Compound & Symmetry & System & Method & Remark & Result & experiment \\
\hline
Cd$_3$SnS$_4$ & Pm & on the lattice of SnGe3S4 & rev-vdW-DF2 & - & DOS within ~0.2 eV of E$_F$ 0.098 states/eV per atom & - \\
OsSb$_2$ (osmium diantimonide) & Pnnm & +2% uniaxial strain along [100] & r²SCAN & without LO-TO splitting & highest-frequency Γ mode without LO–TO splitting 230 1/cm & - \\
NbPSe & Immm & +1% uniaxial strain along [010] & PBEsol & - & longest center-to-vertex distance in the P coordination polyhedron 2.576 Å; mean lateral strain ε$_{lat}$ -0.276 % & - \\
Ta$_5$Ti$_3$C$_4$ & P3m1 & -3% biaxial strain in the (0001) plane, other dimensions held & PBE & - & DOS within ~0.4 eV of E$_F$ 0.596 states/eV per atom; strain energy E$_s$ 44.19 meV/atom; average in-plane stress (tensile positive) -18.14 GPa & - \\
double perovskite Pb$_2$MgTeO$_6$ & Fm$\bar{3}$m & +1.5% biaxial strain in the (001) plane & PBEsol & - & volume 12.9 Å^3/atom & unstrained Pb2MgTeO6 (Fm-3m): volume = 12.72 Å³/atom (diffraction) \\
Al$_2$In$_2$N$_3$Sb & P3m1 & -1% biaxial strain in the (0001) plane & r2SCAN+D3(BJ) & - & strain perpendicular to the (0001) plane 0.289 % & - \\
purple plague (AuAl$_2$) & Fm$\bar{3}$m & at 1.5 GPa & PBEsol & - & DOS within ~0.2 eV of E$_F$ 0.299 states/eV per atom; mean carrier speed at the Fermi energy 10.96 10⁵ m/s; melting point 1207 K & AuAl2 (Fm-3m) at ambient pressure: melting point = 1333 K \\
tetragonal calcium titanium oxide & I4/mcm & -2% biaxial strain in the (001) plane & rigid-ion Morse (force field) & - & volume 11.0 Å^3/atom & unstrained CaTiO3 (I4/mcm): volume = 11.76 Å³/atom (298 K, diffraction) \\
InBCO & - & sheet & PBEsol & - & wavenumber of the lowest-lying optical phonon at the Brillouin zone centre (negative if imaginary) 76.71 1/cm & - \\
W2SeTe3 & P3m1 & -2.4% biaxial strain in the (0001) plane, other dimensions held & GLLB-SC & - & calculated minimum vertical band gap 1.430 eV & - \\
ordered VS$_{0.5}$Se$_{1.5}$ & P3m1 & - & PBE & - & magnetic moment 0.27 μB/atom & - \\
ordered Hf$_{0.5}$Zr$_{0.5}$O$_2$ & P$\bar{4}$m2 & +3% uniaxial strain along [001], other dimensions held & PBE & doubtful & direction-averaged hole mass m$_h$ (harmonic mean) 1.329 mₑ & - \\
In$_4$AuNi$_6$Pd & Pmm2 & +1.6% biaxial strain in the (001) plane & SevenNet-0 (machine-learned potential) & - & strain energy E$_s$ 3.414 meV/atom; average in-plane stress (tensile positive) 2.063 GPa & - \\
Ta$_2$LuLaO$_8$ & C2 & - & LDA & - & calculated band gap 3.84 eV & - \\
HgPbSe2 & P3m1 & - & PBE & doubtful: the cell is unstable against strain in DFT & C$_{11}$ 43.14 GPa; C$_{12}$ 25.30 GPa; C$_{13}$ 23.60 GPa; C$_{33}$ 42.05 GPa; C$_{44}$ -8.30 GPa & - \\
Al$_2$Ta & Fm$\bar{3}$m & - & revPBE & - & calculated band gap 0.00 eV & - \\